DFT results

Compound & Space group & System & Functional & Remark & Calculated energy band gap [eV] & measured \\
\hline
sulfur & Pnnm, orthorhombic & biaxially strained by -1.5% in the (001) plane & GW (G₀W₀@r2SCAN) & - & 3.54 & unstrained S (Fddd): band gap = 2.6 eV (300 K) \\
titanite-type CaGe2O5 & C2/c & - & AM05 & - & 2.63 & - \\
α-N & Pa-3 & started as Pa-3 & evGW@r2SCAN & - & 15.22 & N2 (Pa-3): optical gap = 8.5 eV (film, 6 K, VUV absorption) \\
MnPd$_{2}$Al & P4/mmm, tetragonal & - & EV93 & not the ground state & 0.00 & - \\